First-principles data

Experimentally, Nb (Im-3m) has a volume of 18.56 Å³/atom (diffraction).
Task: estimate the DFT-PBE result for fcc niobium.
Answer: average volume per atom 18.8 Å^3/atom

Q: What does CHGNet 0.3.0 (machine-learned potential) give for NbCrN2 (Pmm2) (+1.2% uniaxial strain along [001])?
A: The average volume per atom is 9.9 Å^3/atom.

Task: estimate the PBE+D3(BJ) result for tetragonal magnesium mercury chloride (MgHgCl₄) (P-4m2) (at a pressure of 2 GPa).
Answer: average volume per atom 23.2 Å^3/atom

Task: estimate the PET-OMAD-S (machine-learned potential) result for orthorhombic Ta₂AsP (Pmm2).
Answer: average volume per atom 16.3 Å^3/atom